Calculated properties

## cesium silver antimony bromide double perovskite (space group Fm$\bar{3}$m)
r2SCAN+rVV10 results
shear modulus: 12 GPa
Young's modulus: 31 GPa

## Gd$_{4}$TiO$_{4}$Se$_{4}$ (space group C2/m)
DFT (r2SCAN) results
shear modulus: 42 GPa
Young's modulus: 108 GPa

## TbScGe (space group I4/mmm)
DFT-PBEsol results
shear modulus: 47 GPa
Young's modulus: 116 GPa

## LuCrO$_{4}$ (space group I4$_{1}$/amd)
r2SCAN+U results
shear modulus: 55 GPa
Young's modulus: 148 GPa

## Zr$_{4}$Co$_{4}$Ge$_{7}$ (space group I4/mmm)
DFT-PBEsol results
shear modulus: 106 GPa
Young's modulus: 264 GPa

## La$_{3}$PtSi$_{2}$ (space group Pnma)
DFT (r2SCAN) results
shear modulus: 29 GPa
Young's modulus: 74 GPa

## Sc$_{2}$SbTe (space group R$\bar{3}$m)
r2SCAN+rVV10 results
shear modulus: 42 GPa
Young's modulus: 104 GPa

## BaAu$_{5}$ (space group P6/mmm)
r2SCAN+rVV10 results
shear modulus: 21 GPa
Young's modulus: 58 GPa

## K$_{2}$AuBi (space group Cmcm)
r2SCAN+rVV10 results
shear modulus: 8 GPa
Young's modulus: 22 GPa

## Sc$_{3}$SbTe$_{2}$ (space group C2/c)
DFT (r2SCAN) results
shear modulus: 37 GPa
Young's modulus: 94 GPa

## EuF2 (space group Fm-3m)
DFT (r2SCAN) results
shear modulus: 33 GPa
Young's modulus: 87 GPa
measured: shear modulus = 30.81 GPa (fluorite, 300 K, Hill average, ultrasonic pulse)

## Ti$_{4}$Fe$_{2}$As$_{3}$ (space group Amm2)
DFT (r2SCAN) results
shear modulus: 86 GPa
Young's modulus: 216 GPa

## ZrVO$_{3}$ (space group R3c)
r2SCAN+U results
shear modulus: 70 GPa
Young's modulus: 185 GPa

## Cd$_{4}$BeIn$_{2}$Te$_{8}$ (space group I$\bar{4}$m2)
r2SCAN+rVV10 results
shear modulus: 16 GPa
Young's modulus: 43 GPa

## Bi2S3 (space group R-3m)
r2SCAN+D4 results
shear modulus: 20 GPa
Young's modulus: 50 GPa
measured: Bi2S3 (Pnma): Young's modulus = 41.5 GPa

## CuCrO$_{2}$ (cuprous chromite) (space group R$\bar{3}$m)
r2SCAN+U results
shear modulus: 61 GPa
Young's modulus: 164 GPa

## Y$_{3}$Te$_{2}$Se$_{2}$ (space group C2/m)
r2SCAN+rVV10 results
shear modulus: 31 GPa
Young's modulus: 77 GPa

## chalcopyrite LiInTe2 (space group I-42d)
r2SCAN+rVV10 results
shear modulus: 12 GPa
Young's modulus: 30 GPa

## Sc$_{2}$CoGe$_{2}$ (space group C2/m)
DFT (r2SCAN) results
shear modulus: 69 GPa
Young's modulus: 171 GPa

## SrRh5P2 (space group Immm)
DFT (r2SCAN) results
shear modulus: 63 GPa
Young's modulus: 169 GPa

## Fe$_{13}$Ge$_{2}$ (space group P$\bar{1}$)
DFT (r2SCAN) results
shear modulus: 75 GPa
Young's modulus: 196 GPa

## PrRhIn4 (space group Pmma)
r2SCAN+rVV10 results
shear modulus: 43 GPa
Young's modulus: 112 GPa

## LiY$_{3}$Te$_{4}$ (space group R$\bar{3}$m)
r2SCAN+rVV10 results
shear modulus: 24 GPa
Young's modulus: 61 GPa

## Hg$_{3}$ZnS$_{4}$ (space group P$\bar{4}$3m)
r2SCAN+rVV10 results
shear modulus: 17 GPa
Young's modulus: 46 GPa

## KMnTe$_{2}$ (space group I$\bar{4}$m2)
DFT (r2SCAN) results
shear modulus: 9 GPa
Young's modulus: 23 GPa

## As$_{2}$Te$_{2}$S (space group R$\bar{3}$m)
r2SCAN+D4 results
shear modulus: 22 GPa
Young's modulus: 54 GPa

## Gd$_{3}$SbO$_{3}$ (space group C2/m)
DFT (r2SCAN) results
shear modulus: 45 GPa
Young's modulus: 118 GPa

## Ba$_{6}$HfO$_{8}$ (space group Fm$\bar{3}$m)
DFT (r2SCAN) results
shear modulus: 42 GPa
Young's modulus: 107 GPa

## Ca$_{2}$RuIrO$_{6}$ (space group C2/m)
DFT (r2SCAN) results
shear modulus: 87 GPa
Young's modulus: 224 GPa

## CaTi$_{2}$SnO$_{6}$ (space group Amm2)
r2SCAN+rVV10 results
shear modulus: 54 GPa
Young's modulus: 137 GPa

## Li$_{2}$PbGeO$_{4}$ (space group I$\bar{4}$2m)
DFT (r2SCAN) results
shear modulus: 27 GPa
Young's modulus: 73 GPa

## Nd$_{2}$CoOs$_{3}$ (space group R$\bar{3}$m)
DFT (r2SCAN) results
shear modulus: 31 GPa
Young's modulus: 88 GPa